Computed values

## monoclinic ordered Sb2Se1.5Te1.5 (Pm), neutral Se-on-Sb antisite (SeSb) (next to 4 Se and 2 Te), 40-atom host supercell
r²SCAN+rVV10 results
remark: doubtful
net spin moment of the cell: 0.307 μB
largest spin moment on one atom: 0.071 μB

## rhombohedral ordered Mg0.5Zn0.5O (R3m)
HSE03 results
calculated smallest direct gap: 2.936 eV
expt.: Mg0.5Zn0.5O (alloy, P63mc): band gap = 4.5 eV (film)

## trigonal WSSe (P-3m1), free-standing 2D crystal, 2 layers thick
rSCAN results
ionization energy: 4.7 eV

## tetragonal ordered CdSe0.5S0.5 (P-4m2), neutral vacant S site (VS), 32-atom host supercell
HSE06@PBE results
calculated widest gap near the Fermi level: 2.388 eV
calculated gap between filled and empty levels: 2.388 eV

## tetragonal CsTlClBr (P4mm), (110) face, slab thickness = 3.4 Å
HSE06@PBE results
electron affinity: 1.7 eV

## rhombohedral InGaZnO4 (R3m), (11-20) face, slab thickness = 5.0 Å
revPBE+D3 results
calculated smallest direct gap: 1.349 eV
expt.: bulk InGaZnO4 (R-3m): band gap = 3.5 eV (single crystal)

## orthorhombic CaCl2 (Pnnm), (010) face, slab thickness = 16.0 Å
GGA-PBEsol results
calculated smallest direct gap: 5.280 eV
expt.: bulk CaCl2 (Pnnm): band gap = 10.5 eV (single crystal, XPS and quantum yield)

## hexagonal Y2ScAlO6 (P-6m2), neutral vacant O site (VO) (next to 3 Sc), pure-element reservoirs, 30-atom supercell
GGA-PBEsol results
defect formation energy: 6.3 eV

## cubic ordered Sn0.375Si0.125Ge0.5 (P-43m)
GGA-PBE results
density of states within about 0.4 eV of the Fermi level: 0.070 states/eV per atom
shear modulus (Hill average): 33.16 GPa
Young's modulus (Hill average): 81.62 GPa
energy of mixing from SiGe and SnGe in the F-43m structure: 32.11 meV/atom
Poisson's ratio (Hill average): 0.231
Vickers hardness (empirical estimate): 5.007 GPa

## Mo3S4Te2, neutral vacant S site (VS) (site 1 of 4) in a sheet, pure-element reservoirs, 27-atom supercell
GGA-PBEsol results
defect formation energy: 2.8 eV

## wurtzite InSb (P6_3mc), (10-10) face, slab thickness = 11.9 Å
GGA-PBEsol results
ionization energy: 4.6 eV
expt.: InSb (F-43m): ionisation energy = 4.77 eV (photothreshold)

## Cu2As (P4/nmm), (100) surface, 3.8 Å film
MACE-MPA-0 (machine-learned potential) results
surface energy: 0.6 J/m2

## hexagonal FeCo2 (P-6m2), (11-20) face, slab thickness = 4.9 Å
r²SCAN results
net moment: 2.2 μB/atom

## Fe9CoPt2 (P2/m), Mn substituting for Fe (site 4 of 6), 5.56% Mn
GGA-PBEsol results
lattice constant a: 5.028 Å
lattice constant b: 4.059 Å
lattice constant c: 7.120 Å
mean distance from the doped site to its 14 nearest neighbours: 2.707 Å
change in volume per atom: 0.380 %

## trigonal Sn3PtSe8 (P-3m1), neutral Sn self-interstitial (Sn_i), pure-element reservoirs, 36-atom supercell
rVV10 results
defect formation energy: 0.1 eV

## tetragonal AuO2 (I4_1/amd), (001) face, slab thickness = 4.7 Å
GGA-PBEsol results
work function: 6.7 eV

## ZB InP, neutral vacant P site (VP), 32-atom host supercell
GGA-PBEsol results
remark: doubtful
net spin moment of the cell: 0.307 μB
largest spin moment on one atom: 0.020 μB

## tetragonal scheelite BiVO4, neutral vacant vanadium site (Va_V), 24-atom host supercell
DFT-LDA results
net spin moment of the cell: 1 μB
largest spin moment on one atom: 0.193 μB

## Ge2SiC (P-4m2), neutral Si-on-C antisite, 32-atom cell
GGA-PBEsol results
density of states within about 0.4 eV of the Fermi level: 0.081 states/eV per atom

## monoclinic Co4NiSi10 (C2/m), neutral vacant Si site (VSi) (site 3 of 5), pure-element reservoirs, 45-atom supercell
MACE-MPA-0 (machine-learned potential) results
defect formation energy: 1.8 eV

## orthorhombic ordered Cd0.8Zn0.2S0.6Se0.4 (Imm2)
HSE06+D3(BJ) results
calculated band gap: 1.8 eV

## zinc-blende ZnO, (110) face, slab thickness = 8.1 Å
PBEsol+D3 results
electron affinity: 4.4 eV
expt.: ZnO (wurtzite, P63mc): electron affinity = 4.35 eV

## monoclinic ordered SnS0.25Se0.25Te0.5 (P2/m), neutral vacant S site (VS), -1.5% biaxial epitaxial strain on (001) (ordered-phase indexing), 32-atom simulation cell, elemental phases as reference
DFT-LDA results
defect formation energy: 2.3 eV

## hexagonal ordered W0.5Mo0.5Se2 (P-6m2), Nb atom occupying a Mo lattice site (NbMo), substitution level 1/4
PBE+D3(BJ) results
lattice constant a: 3.299 Å
lattice constant c: 12.62 Å
mean distance from the doped site to its 6 nearest neighbours: 2.557 Å
change in volume per atom: 0.300 %